{"compound": "GdFeO3-type O3TiY", "system": "Mo-for-Ti substitution, 1 in 8", "method": "DFT-r2SCAN", "remark": "doubtful: differences from other cells or methods may come from unequal k-meshes, smearings or other settings", "largest local spin magnetic moment μ_spin [Bohr magnetons]": 1.807}
{"compound": "Ba2LaORuS5", "space_group": "I4mm", "method": "HISS", "remark": "not the ground state", "largest local spin magnetic moment μ_spin [Bohr magnetons]": 1.778}
{"compound": "Rb2MgMnF6", "space_group": "P4/mmm", "method": "r2SCAN+rVV10", "remark": "not the ground state", "largest local spin magnetic moment μ_spin [Bohr magnetons]": 4.391}
{"compound": "KGdS2", "space_group": "R-3m", "system": "neutral Gd vacancy, 28-atom cell", "method": "DFT-r2SCAN", "remark": "doubtful", "largest local spin magnetic moment μ_spin [Bohr magnetons]": 6.991}
{"compound": "Cl2CoO8", "space_group": "R-3", "system": "sheet, 2 layers", "method": "DFT-r2SCAN", "largest local spin magnetic moment μ_spin [Bohr magnetons]": 2.710}
{"compound": "FeGeOSe", "space_group": "Pca21", "system": "sheet, 2 layers", "method": "DFT-HSE06", "remark": "not the ground state; doubtful: the cells may differ in a second way, such as a distortion that only some of them made, so their differences needn't come from the stated change", "largest local spin magnetic moment μ_spin [Bohr magnetons]": 3.552}
{"compound": "La3MoO6", "space_group": "R-3", "method": "mBEEF", "remark": "not the ground state", "largest local spin magnetic moment μ_spin [Bohr magnetons]": 2.500}
{"compound": "CsMgH3", "space_group": "R-3m", "system": "Na substituting for Mg (site 1 of 2), 8.33% Na", "method": "mBJ", "largest local spin magnetic moment μ_spin [Bohr magnetons]": 0.074}
{"compound": "MgN2V", "space_group": "R-3m", "system": "(11-20) surface plane, 4.3 Å film", "method": "r2SCAN+D3(BJ)-ATM", "largest local spin magnetic moment μ_spin [Bohr magnetons]": 0.701}
{"compound": "Fe2HfO6Pb", "space_group": "Pmn21", "method": "DFT-r2SCAN", "remark": "not the ground state", "largest local spin magnetic moment μ_spin [Bohr magnetons]": 4.046}
{"compound": "elpasolite CrF6K2Na", "system": "(110) surface plane, 11.7 Å film", "method": "r2SCAN+rVV10", "largest local spin magnetic moment μ_spin [Bohr magnetons]": 2.539}
{"compound": "Mg2MnSe3", "space_group": "Cm", "method": "rMS-RPBEl", "remark": "not the ground state", "largest local spin magnetic moment μ_spin [Bohr magnetons]": 4.420}
{"compound": "Ge2NbO8Y", "space_group": "I-4m2", "system": "Fe-for-Ge substitution (site 1 of 2), 1 in 6", "method": "WC", "largest local spin magnetic moment μ_spin [Bohr magnetons]": 3.052}
{"compound": "Bi2MnTe4", "space_group": "P-1", "method": "r2SCAN0", "remark": "not the ground state", "largest local spin magnetic moment μ_spin [Bohr magnetons]": 4.720, "lab value": "Bi2MnTe4 (R-3m): ordered moment 4.04 μB (for Mn, 10 K, neutron powder diffraction)"}
{"compound": "F6GaNi", "space_group": "R-3", "system": "(10-10) surface plane, 5.6 Å film", "method": "DFT (LDA)", "largest local spin magnetic moment μ_spin [Bohr magnetons]": 1.949}
{"compound": "CrF3O", "space_group": "P41", "system": "neutral F vacancy (site 2 of 3), 40-atom cell", "method": "DFT-PBEsol", "remark": "doubtful: two programs disagree under PBEsol", "largest local spin magnetic moment μ_spin [Bohr magnetons]": 1.446}